Calculated properties

We ran DFT (PBE) on BaO9Pb2Sn3 (P4/mmm, #123) (+2% biaxial strain in the (001) plane) and found that its unit-cell parameter a is 4.231 angstrom, its c is 12.28 angstrom, its mass per unit volume is 7.943 g/cm³, its mean NN distance is 2.250 angstrom, its shortest Sn–X distance (X in the first shell) is 2.032 angstrom and its longest Sn–neighbour distance in the first coordination sphere is 2.116 angstrom. We ran DFT (PBEsol) on monoclinic AlGaO3 (C2/m, #12) (-1% biaxial strain in the (001) plane) and found that its calculated lowest direct bandgap is 3.695 eV. Measurements on AlGaO3 (alloy, R-3c) find a band gap of 6.45 eV (film, XPS energy-loss onset).